Calculated properties

Crystal & Symmetry & System & Theory & Cell volume per atom [Å^3/atom] & expt. \\
\hline
Zr$_{2}$ScLaP$_{4}$ & P2$_{1}$/m & 2 + 2 superlattice & r2SCAN meta-GGA & 20.7 & - \\
ordered NbIrSi$_{0.5}$Ge$_{0.5}$ & P$\bar{6}$m2 & - & DFT (PBEsol) & 14.9 & - \\
PtPdV & Pmmn & 2 + 2 superlattice & DFT (PBEsol) & 14.0 & - \\
delafossite ScCuO$_{2}$ & R$\bar{3}$m & - & MS2 & 12.9 & volume = 12.75 Å³/atom (diffraction) \\
BiYO$_{3}$ & P$\bar{3}$m1 & 2 + 2 superlattice & SevenNet-0 (machine-learned potential) & 14.8 & - \\
Pb$_{2}$Ba & P$\bar{3}$m1 & - & HSE06 hybrid DFT & 37.9 & - \\
ordered TiMoGe$_{0.5}$Si$_{0.5}$ & P4mm & - & r2SCAN meta-GGA & 15.1 & - \\
YbNaSe$_{2}$ & P6$_{3}$/mmc & - & HSE06 hybrid DFT & 25.1 & YbNaSe2 (R-3m): volume = 24.67 Å³/atom (298 K, diffraction) \\